First-principles data

compound & space group & system & measured & method & remark & result \\
\hline
Mg2CdZn3O6 & Cm, No. 8 & - & - & DFT (r2SCAN) & without LO-TO splitting & ω_max(Γ) 594 cm-1 \\
ordered Al0.5Ga1.5O3 & R3, No. 146 & -1.5% biaxial strain in the (0001) plane & Al0.5Ga1.5O3 (alloy, monoclinic beta, C2/m): band gap = 5.15 eV (film, XPS energy loss onset) & HSE06@PBE & - & calculated smallest direct gap 5.013 eV \\
ordered W0.5Mo0.5O3 & Imma, No. 74 & -0.5% biaxial strain in the (100) plane & - & DFT-LDA & - & average volume per atom 13.4 Å3/atom \\
ordered Ge0.25Si0.75O2 & P2/m, No. 10 & +1% biaxial strain in the (001) plane & - & DFT (PBEsol) & - & m_e* 0.44 mₑ \\
NaPSeTe & P3m1, No. 156 & at 1.5 GPa & - & rSCAN & - & average volume per atom 30.2 Å3/atom \\
ScNbSn4 & I422, No. 97 & - & - & DFT (PBEsol) & - & formation energy from the elements -0.22 eV per atom \\
PbPd3Te4 & Pmmm, No. 47 & - & - & MACE-MPA-0 (machine-learned potential) & doubtful: it relaxed to a cell whose proportions differ from the given one's by over 8% & bulk modulus B_0 47 GPa \\
tin dioxide & P6_222, No. 180 & - & - & DFT-LDA & - & wavenumber of the lowest-lying optical phonon at the Brillouin zone centre (negative if imaginary) -88.84 cm-1 \\
wurtzite germanium carbide & P6_3mc, No. 186 & - & - & DFT (PBE) & - & average volume per atom 12.3 Å3/atom \\
germanium selenide & - & two-dimensional (2D) nanosheet & - & DFT (PBE) & - & wavenumber of the lowest-lying optical phonon at the Brillouin zone centre (negative if imaginary) 73.42 cm-1 \\
Heusler YAu2In & Fm-3m, No. 225 & - & volume = 20.58 Å³/atom (diffraction) & DFT (PBE) & - & average volume per atom 21.5 Å3/atom \\
lanthanum tantalate & P-4m2, No. 115 & - & - & revTPSS & - & calculated band gap 2.02 eV \\
tetra-auricupride (AuCu) & - & +0.5% biaxial strain in the (001) plane & - & PBE+SOC & - & D(E) averaged from about 0.2 eV below to about 0.2 eV above E_F 0.303 states/eV per atom \\
AlBNAs & P-6m2, No. 187 & - & - & PBE+D3(BJ) & - & average volume per atom 16.3 Å3/atom \\
MgGeO2 & P4mm, No. 99 & - & - & rev-vdW-DF2 & - & theoretical density 3.795 g cm⁻³; mean NN distance 2.005 Å; a-axis lattice constant 3.816 Å; lattice constant c 11.62 Å; mean distance d_avg of the 4 nearest atoms from the Ge site 2.134 Å \\
ZnAl4 & Ccce & - & - & DFT (PBEsol) & without LO-TO splitting & ω_max(Γ) 323 cm-1 \\
Na4RuPtSb4 & C2/m & +0.75% uniaxial strain along [010] & - & MACE-MPA-0 (machine-learned potential) & - & average volume per atom 25.9 Å3/atom \\
AgIn & P-6m2, No. 187 & +2.25% uniaxial strain along [11-20] & - & DFT (PBE) & without LO-TO splitting & ω_max(Γ) 138 cm-1 \\
PbCaZr2O6 & P4/mmm, No. 123 & - & - & DFT (PBE) & doubtful & directional harmonic mean hole mass ⟨1/m_h*⟩⁻¹ 1.875 mₑ \\
In3PAs2 & P3m1 & - & - & PET-OMAD-S (machine-learned potential) & - & average volume per atom 27.3 Å3/atom \\
ScInAl2N4 & P3m1 & - & - & DFT (PBE) & - & calculated smallest direct gap 1.612 eV \\
purple plague (AuAl2) & - & - & melting point = 1060 °C (CaF2 type) & DFT (PBEsol) & - & D(E) averaged from about 0.2 eV below to about 0.2 eV above E_F 0.301 states/eV per atom; average electron speed at the Fermi level 10.96 10⁵ m/s; melting temperature 1219 K \\
GeSiN2O & P21 & -1.5% biaxial strain in the (010) plane & - & DFT (PBEsol) & - & wavenumber of the lowest-lying optical phonon at the Brillouin zone centre (negative if imaginary) 159.0 cm-1; mean high-frequency relative permittivity 3.740; mean long-wavelength refractive index 1.934 \\
AgCuPdSn & R3m, No. 160 & at 6 GPa & - & DFT (PBEsol) & - & D(E) averaged from about 0.2 eV below to about 0.2 eV above E_F 0.319 states/eV per atom \\
ScGe2SbTe5 & P3m1 & +2% biaxial strain in the (0001) plane & - & DFT-LDA & - & calculated smallest direct gap 0.377 eV \\
Pb6SSe2Te3 & C2/m & +1.2% biaxial strain in the (001) plane & - & DFT (PBEsol) & - & energy relative to the unstrained structure 1.822 meV per atom; average in-plane stress (tensile positive) 0.805 GPa \\
CoNiAl2 & P4/mmm, No. 123 & - & - & DFT (r2SCAN) & - & average volume per atom 11.5 Å3/atom \\
LiMnP2 & P21/c & - & - & DFT (PBE) & - & largest on-site spin moment 0.000 Bohr magnetons \\
TiReS2Te2 & P-6m2 & - & - & optB88-vdW & - & D(E) averaged from about 0.2 eV below to about 0.2 eV above E_F 0.680 states/eV per atom \\
ordered Si0.5Ge0.25Sn0.25 & Cm, No. 8 & - & - & DFT (PBEsol) & - & minimum first-shell distance around Si 2.334 Å; distance from Si to its farthest first-shell neighbor 2.595 Å \\
nickel(II) sulfide & Fm-3m, No. 225 & -0.5% biaxial strain in the (001) plane & - & DFT (r2SCAN) & - & Fermi-level density of states 0.608 states/eV per atom; average electron speed at the Fermi level 7.239 10⁵ m/s; energy relative to the unstrained structure 0.801 meV per atom; average in-plane stress (tensile positive) -1.644 GPa \\
Cd5HgS3Se3 & Cm, No. 8 & +1% biaxial strain in the (001) plane & - & DFT (PBEsol) & - & average volume per atom 26.8 Å3/atom \\